DFT results

Formula & Symmetry & lab value & Method & Volume [Å³ per atom] \\
\hline
RbNa$_2$ & P6/mmm, no. 191 & - & r²SCAN & 54.8 \\
Na$_9$Ti$_3$AlAs$_8$ & C2, no. 5 & - & GGA-PBEsol & 24.4 \\
Ti$_4$Au$_2$SiN$_2$ & P6$_3$/mmc, no. 194 & - & r²SCAN & 13.4 \\
Cs$_2$Sc$_5$Cu$_6$Sn$_6$ & P3m1, no. 156 & - & r²SCAN+rVV10 & 25.0 \\
Fe$_{14}$Ru$_4$IrGa$_4$Te$_4$ & P4/mmm, no. 123 & - & r²SCAN & 15.8 \\
K$_2$Ba$_2$(O$_2$)$_3$ & I2$_1$3, no. 199 & - & r²SCAN & 16.9 \\
BiScO$_4$ & Cmmm, no. 65 & - & r²SCAN+rVV10 & 12.8 \\
La2Mo2O9 & P1 & - & HSE & 14.3 \\
CaPbW2O8 & I-4 & - & r²SCAN & 14.1 \\
Li2CuI3 & Cmc21 & - & r²SCAN+rVV10 & 30.1 \\
Ba3As14 & R-3m & Ba3As14 (P21/c): volume = 27.58 Å³/atom (diffraction) & r²SCAN & 72.7 \\
Ni$_3$InAs & Pbcm, no. 57 & - & r²SCAN & 13.7 \\
Sc$_3$InHfN$_5$ & R3m, no. 160 & - & r²SCAN & 11.7 \\
Li20Sr10GeSi8O36(O2)2 & P1 & - & HSE & 11.4 \\
ZnMnF$_4$ & P2$_1$/c, no. 14 & - & r²SCAN+U & 11.2 \\
BeGeP$_2$ & I-42d, no. 122 & - & r²SCAN+rVV10 & 17.4 \\
Sc$_3$ZrN$_4$ & I4/mmm, no. 139 & - & r²SCAN & 11.5 \\
NaLi$_2$Al$_3$Sb$_2$Te$_2$Br$_2$ & Pmc2$_1$, no. 26 & - & r²SCAN+rVV10 & 29.3 \\
TaO$_2$F (tantalum dioxide fluoride) & Imma, no. 74 & - & r²SCAN+rVV10 & 14.7 \\
ordered ThGe$_{0.5}$Si$_{1.5}$ & Imm2, no. 44 & - & HSE & 21.0 \\
HfTi$_2$O$_6$ & C2/c, no. 15 & - & HSE & 12.3 \\
ordered AcAs$_{0.25}$P$_{0.75}$ & Pm-3m, no. 221 & - & r²SCAN+rVV10 & 31.6 \\
ordered W$_{0.5}$Mo$_{0.5}$O$_3$ & P3m1, no. 156 & - & r²SCAN & 15.3 \\
LiNd$_5$Cu$_2$Ta(SO$_4$)$_6$(TeO$_3$)$_6$ & P1, no. 1 & - & r²SCAN+U & 13.9 \\
Na$_2$Mg$_4$GaAlTe$_8$ & P1, no. 1 & - & r²SCAN+rVV10 & 33.7 \\
Hf$_5$TaC$_4$ & C2/m, no. 12 & - & r²SCAN & 14.4 \\
Cu$_2$Au$_{13}$ & P-1, no. 2 & - & r²SCAN & 16.8 \\
KFeSi3O8 & P3 & - & r²SCAN+U & 14.8 \\
HoTaO$_4$ (holmium orthotantalate) & C2/c, no. 15 & - & HSE & 12.1 \\
Li$_2$Mg$_3$Mo$_5$N$_{10}$ & R3m, no. 160 & - & r²SCAN & 9.6 \\
NiCu$_5$Ge$_2$ & P4/mmm, no. 123 & - & r²SCAN & 12.1 \\
Ni10Co5O16 & C2 & - & r²SCAN+U & 9.6 \\